LDA predicts that WSn3S7Se (P3m1) has a N(E) within ~0.4 eV of EF of 0.215 states/eV per atom.
PBE+SOC predicts that titanium orthosilicate (TiSiO4) (F-43m) (at 5 GPa) has a computed minimum vertical band gap of 4.501 eV.
GW (G0W0@PBE) predicts that cubic perovskite barium zirconate (started as Amm2) has a computed minimum vertical band gap of 4.852 eV. As measured, it has a smallest direct gap of 4.86 eV (cubic perovskite, UV-visible transmittance).
PBEsol predicts that Ga3PAs2 (I-4m2) (on the lattice of Al3PAs2) (remark: doubtful) has a static εr of 15.8.
PBEsol gives Ge2Sn3Si3 (R3m) (at 1 GPa) a lattice constant a of 4.166 Å, a lattice parameter c of 40.78 Å, a density of 4.761 g cm⁻³, a mean nearest-neighbour (NN) spacing of 2.502 Å, a shortest Sn–neighbor distance in the first coordination shell of 2.564 Å and a maximum first-shell Sn–neighbour separation r_max of 2.641 Å.
PBE predicts that ErCo3Si2 (Imma) (remark: 4f levels left out) has a computed band gap on the k-point mesh, which may exceed the true gap (0 if below 0.1 eV) of 0.00 eV.
PBEsol predicts that Pd4GeSi (P-6m2) has a V/N of 14.2 A^3/atom.
LDA gives STO (SrTiO3) (P63/mmc) (+3.6% biaxial strain in the (0001) plane, other dimensions held) a computed E_gap of 1.59 eV. Measurements on unstrained SrTiO3 (Pm-3m) find a band gap of 3.2 eV (bulk).
PET-OMAD-S (machine-learned potential) gives Si5Ge4Sn (R3m) (-0.8% biaxial strain in the (0001) plane) a strain energy per atom of 1.329 meV/atom and an average in-plane stress (tensile positive) of -1.216 GPa.
GFN1-xTB (tight binding) predicts that WMoSe4 (P-6m2) (+1.6% biaxial strain in the (0001) plane, other dimensions held) (remark: doubtful: it relaxed to a cell whose proportions differ from the given one's by over 8%) has a softest optical mode frequency at q = 0 (negative if unstable) of 17.58 cm-1.
LDA gives aluminum tantalate (AlTaO4) (P-4m2) a density of 7.936 g cm⁻³, a mean nearest-neighbour (NN) spacing of 1.893 Å, a lattice constant a of 3.354 Å, a lattice parameter c of 5.057 Å and an average distance from the Al site to its 4 nearest neighbors of 1.894 Å. Measurements on AlTaO4 (alumotantite, Pbcn) find a density of 7.47 g/cm³.
PBE+D3(BJ) predicts that Mo4S7Se (Pm) has a V/N of 17.6 A^3/atom.
CHGNet 0.3.0 (machine-learned potential) gives Cs4TiSnCl12 (P4/mmm) a V/N of 33.8 A^3/atom.
PBE predicts that HfTaO4 (I-4m2) (at 12 GPa) has a N(E) within ~0.2 eV of EF of 0.518 states/eV per atom.
r2SCAN predicts that Hf2Au (I4/mmm) has a V/N of 20.2 A^3/atom. When Hf2Au (I4/mmm) is measured, the volume is 20.19 Å³/atom (diffraction).
MACE-MPA-0 (machine-learned potential) predicts that AgCuAl (Imm2) has a V/N of 14.7 A^3/atom.
PBE predicts that InAlN2 (P3m1) (at 6 GPa) has a softest optical mode frequency at q = 0 (negative if unstable) of 139.7 cm-1.
MACE-MPA-0 (machine-learned potential) predicts that chromium nitride (CrN) (I4/mmm) (-2.4% biaxial strain in the (100) plane) has a V/N of 8.5 A^3/atom. As measured, unstrained CrN (Fm-3m) has a volume of 8.92 Å³/atom (diffraction).
rVV10 gives Ge2As2Te5 (P-3m1) (+1.2% biaxial strain in the (0001) plane) (remark: doubtful: the gap is so narrow that the bands may be inverted) an electron effective mass of 0.07 m_e.
MACE-MPA-0 (machine-learned potential) gives L12 AlNi3 a V/N of 11.3 A^3/atom.
PBEsol gives a sheet of Mg2H2O3 (+0.75% biaxial strain in its plane) an ionization potential of 3.78 eV.
PBEsol gives Sr2RuTaO6 (P4/mmm) (-0.8% biaxial strain in the (001) plane) a N(E) within ~0.2 eV of EF of 0.292 states/eV per atom, a spin polarization near EF of -17.29 %, a maximum local spin moment of 0.712 μB, a strain energy per atom of 2.589 meV/atom and an average in-plane stress (tensile positive) of -3.901 GPa.
PBE gives MnCoB2 (P21/m) a N(E) within ~0.2 eV of EF of 0.639 states/eV per atom, a spin polarization near EF of -51.43 % and a maximum local spin moment of 1.624 μB.
LDA predicts that Ni2CuIn (F-43m) has a V/N of 12.4 A^3/atom.
LDA gives Al2AsSb (P-4m2) a softest optical mode frequency at q = 0 (negative if unstable) of 59.28 cm-1.
PBEsol predicts that ZrTi3O8 (Cm) (+3% biaxial strain in the (010) plane, other dimensions held) has an electron effective mass of 0.84 m_e.
PBEsol gives a free-standing 2D crystal of PbMnCl2I2 (+2.4% biaxial strain in its plane) an E_vac − E_CBM of 4.08 eV.
PBE gives CoPd3Si8 (Cmmm) (on the lattice of CoNi3Si8) a mean nearest-neighbour (NN) spacing of 2.280 Å and an average distance from the Pd site to its 8 nearest neighbors of 2.373 Å.
PBEsol gives Zr3TiO8 (I-42m) a V/N of 11.0 A^3/atom.
HSE06@PBE predicts that Ca4CSeI2 (C2/m) has a computed minimum vertical band gap of 1.819 eV.
MACE-MPA-0 (machine-learned potential) predicts that NiCu4 (R-3m) has a C44 of 45.84 GPa, a Voigt-Reuss-Hill Poisson ratio ν_VRH of 0.329, a longitudinal acoustic velocity (polycrystalline average) of 4.943 km/s, a transverse wave speed cT in a polycrystalline solid of 2.495 km/s and a Debye characteristic temperature from elastic data of 366.2 K.
LAK gives Sc2In2AlN5 (R3m) (-2.25% uniaxial strain along [0001], other dimensions held) a hole effective mass (harmonic mean over directions) of 0.671 m_e.